{"compound": "Y6InAlN8", "space_group": "C2/m", "system": "+1.5% uniaxial strain along [100]", "method": "HSE06+D3(BJ)-ATM", "calculated band gap [eV]": 1.69}
{"compound": "beta-BiI", "space_group": "C2/m", "system": "+0.5% uniaxial strain along [100]", "experimental value": "BiI (C2/m): band gap 0.14 eV (ARPES on cleaved)", "method": "r2SCAN+D3(BJ)", "calculated band gap [eV]": 1.00}